DFT results

- β-KP2SbSe6 (P2_1, #4): DFT-HSE06 calculated largest spacing between adjacent energy levels near the Fermi level 2.656 eV, calculated gap between the highest occupied and lowest unoccupied levels 2.656 eV
- rubidium tin chloride (RbSn2Cl5) (I4/mcm, #140): r2SCANh calculated largest spacing between adjacent energy levels near the Fermi level 3.882 eV, calculated gap between the highest occupied and lowest unoccupied levels 3.882 eV
- scandium indium aluminum nitride (Sc2InAl2N5) (I4mm, #107): RS-DDH calculated largest spacing between adjacent energy levels near the Fermi level 1.605 eV, calculated gap between the highest occupied and lowest unoccupied levels 1.605 eV
- SbS2 (C2/m, #12), Te-for-S substitution (site 1 of 4), 12.5% Te substitution: SCAN0 calculated largest spacing between adjacent energy levels near the Fermi level 2.216 eV, calculated gap between the highest occupied and lowest unoccupied levels 2.216 eV
- rhombohedral GeTe, Au-for-Ge substitution, 1/16 substitution: DFT-HSE06 calculated largest spacing between adjacent energy levels near the Fermi level 0.760 eV, calculated gap between the highest occupied and lowest unoccupied levels 0.000 eV; vs measured: undoped GeTe (R3m): optical gap = 0.5 eV
- TiSn4S5Se5 (P3m1): HSE06+D3(BJ) calculated largest spacing between adjacent energy levels near the Fermi level 0.839 eV, calculated gap between the highest occupied and lowest unoccupied levels 0.839 eV
- keatite (SiO2) (P43212), S substituting for O (site 1 of 3), 1 in 24: DFT-HSE06 calculated largest spacing between adjacent energy levels near the Fermi level 6.090 eV, calculated gap between the highest occupied and lowest unoccupied levels 6.090 eV; vs measured: undoped SiO2 (phase not stated): band gap = 9.0 eV (indirect)
- lithium indium gallium selenide (Li2InGaSe4) (I-4, #82), Pb-for-Ga substitution, 1/5 substitution: LC-ωPBE (remark: doubtful) calculated largest spacing between adjacent energy levels near the Fermi level 4.952 eV
- silver indium aluminum selenide (AgIn4AlSe8) (P-42m, #111), neutral O interstitial, supercell of 28 atoms: HISS calculated largest spacing between adjacent energy levels near the Fermi level 1.685 eV, calculated gap between the highest occupied and lowest unoccupied levels 1.685 eV
- ZrPtSe4 (C2/m): HSE06+D3(BJ) calculated largest spacing between adjacent energy levels near the Fermi level 0.701 eV, calculated gap between the highest occupied and lowest unoccupied levels 0.701 eV
- Sn3PtS4Se4 (Pm, #6), neutral vacant S site (site 1 of 4), supercell of 24 atoms: r2SCAN+D3(BJ) calculated largest spacing between adjacent energy levels near the Fermi level 1.022 eV, calculated gap between the highest occupied and lowest unoccupied levels 1.022 eV
- Ga3Al4As2Sb5 (P1, #1): SCAN+rVV10 calculated largest spacing between adjacent energy levels near the Fermi level 0.719 eV, calculated gap between the highest occupied and lowest unoccupied levels 0.719 eV
- FePS (P2_1/c, #14): DFT-HSE06 (remark: doubtful: the k-points may have missed a band edge, or a crossing of bands) calculated largest spacing between adjacent energy levels near the Fermi level 1.386 eV, calculated gap between the highest occupied and lowest unoccupied levels 1.386 eV; vs measured: band gap = 0.25 eV (arsenopyrite type, ceramic, thermal gap, from resistivity above 500 K, resistivity vs temperature)
- rhenium chloride (ReCl3) (R-3m, #166), F-for-Cl substitution (site 3 of 3), 1/18 substitution: DFT-HSE06 (remark: doubtful: a missing or small moment may come from starting with too little spin, or none) calculated largest spacing between adjacent energy levels near the Fermi level 1.504 eV, calculated gap between the highest occupied and lowest unoccupied levels 1.504 eV
- Cs3H2F (P-3m1, #164): DFT-HSE06 calculated largest spacing between adjacent energy levels near the Fermi level 3.817 eV, calculated gap between the highest occupied and lowest unoccupied levels 3.817 eV
- spinel MgSc2Se4 (Fd-3m, #227): DFT-HSE06 calculated largest spacing between adjacent energy levels near the Fermi level 2.051 eV, calculated gap between the highest occupied and lowest unoccupied levels 2.051 eV; vs measured: optical gap = 2.3 eV (a weak edge, below a stronger one near 2.8 eV, at 295 K, from a Tauc plot of absorption, on a powder)
- 21R-SiC (R3m): evGW@r2SCAN calculated largest spacing between adjacent energy levels near the Fermi level 2.840 eV, calculated gap between the highest occupied and lowest unoccupied levels 2.840 eV; vs measured: band gap = 2.86 eV (21R, 4.2 K, indirect, exciton gap (exciton binding energy not added))
- chromium gallium aluminum oxide (CrGa2AlO6) (R3, #146), Pt-for-Cr substitution, 1/4 substitution: DD-r2SCANH (remark: doubtful: the run may have ended in a false, metastable or unconverged electronic or spin state) calculated largest spacing between adjacent energy levels near the Fermi level 3.131 eV, calculated gap between the highest occupied and lowest unoccupied levels 0.000 eV
- Cd4AsSe2I (I-42m, #121), neutral I-on-As antisite defect, supercell of 32 atoms: DFT-r2SCAN calculated largest spacing between adjacent energy levels near the Fermi level 0.762 eV, calculated gap between the highest occupied and lowest unoccupied levels 0.000 eV
- Na2Nb2Se3S (P3m1, #156), neutral H interstitial, supercell of 32 atoms: DFT-PBEsol calculated largest spacing between adjacent energy levels near the Fermi level 0.312 eV, calculated gap between the highest occupied and lowest unoccupied levels 0.000 eV
- copper indium gallium oxide (Cu2InGaO4) (Imm2, #44): vdW-DF-C09 calculated largest spacing between adjacent energy levels near the Fermi level 0.545 eV, calculated gap between the highest occupied and lowest unoccupied levels 0.545 eV
- cesium lithium cadmium oxide (CsLiCd3O4) (Cm, #8), neutral vacant Cd site (site 1 of 3), supercell of 27 atoms: DFT (LDA) calculated largest spacing between adjacent energy levels near the Fermi level 1.096 eV, calculated gap between the highest occupied and lowest unoccupied levels 0.000 eV
- AgInSe2O8 (C2/m, #12): r2SCAN+rVV10 calculated largest spacing between adjacent energy levels near the Fermi level 1.502 eV, calculated gap between the highest occupied and lowest unoccupied levels 1.502 eV
- cesium potassium sodium telluride (CsKNa2Te2) (P4mm, #99), Br-for-Te substitution (site 2 of 2), 1/8 substitution: DFT (LDA) calculated largest spacing between adjacent energy levels near the Fermi level 1.500 eV, calculated gap between the highest occupied and lowest unoccupied levels 0.000 eV